DFT results

cubic perovskite CaMoO3 by DFT (PBEsol) => mean atomic volume 12.1 Å³/atom [experimental value: CaMoO3 (Pnma): volume = 11.84 Å³/atom (diffraction)]
HfWMo2N4 [P3m1], at 2.5 GPa by DFT (r2SCAN) => mean atomic volume 10.4 Å³/atom
stishovite (SiO2) [P42/mnm] by DFT (PBE) => mean atomic volume 8.1 Å³/atom [experimental value: volume = 7.79 Å³/atom (diffraction)]
dimercury oxide [Pn-3m] by PET-MAD-S 1.6 (machine-learned potential) => mean atomic volume 22.5 Å³/atom
ordered Zr0.25Ti0.75O2 [P-4m2] by rigid-ion Morse (force field) => mean atomic volume 12.2 Å³/atom
Co8CN [Fm-3m] by MACE-MPA-0 (machine-learned potential) => mean atomic volume 10.1 Å³/atom
ordered GeS0.5Te0.5 [Cm], -0.75% (100) biaxial strain by DFT-LDA => mean atomic volume 22.1 Å³/atom
BaFeF4 [Cmc2_1], ferromagnetic (001) planes stacked antiferromagnetically by DFT (PBE) => mean atomic volume 15.9 Å³/atom [experimental value: BaFeF4 (Cmc21): volume = 15.33 Å³/atom (diffraction)]
TiOHCl [Pmm2] by SevenNet-0 (machine-learned potential) => mean atomic volume 13.2 Å³/atom
Ti2CN [Pmm2], +1.2% (100) biaxial strain by GFN1-xTB (tight binding) => mean atomic volume 10.4 Å³/atom
ordered Al0.5In0.5N [Pmma] by DFT-LDA => mean atomic volume 16.2 Å³/atom
hexagonal ferrous telluride by DFT (PBE) => mean atomic volume 18.7 Å³/atom [experimental value: volume = 17.67 Å³/atom (diffraction)]
spinel CoNi2S4 [Fd-3m] by PET-OMat-S (machine-learned potential) => mean atomic volume 14.7 Å³/atom
ordered InP0.2As0.8 [I-4], +1% (001) biaxial strain by GFN1-xTB (tight binding) => mean atomic volume 27.9 Å³/atom
B2 AlNi [Pm-3m], +1.5% biaxial strain in the (111) plane by DFT (PBE) => mean atomic volume 12.4 Å³/atom [experimental value: unstrained AlNi (Pm-3m): volume = 11.96 Å³/atom (diffraction)]
ordered Mg0.5Zn0.5O [P3m1], +1.5% (0001) biaxial strain by DFT-LDA => mean atomic volume 11.6 Å³/atom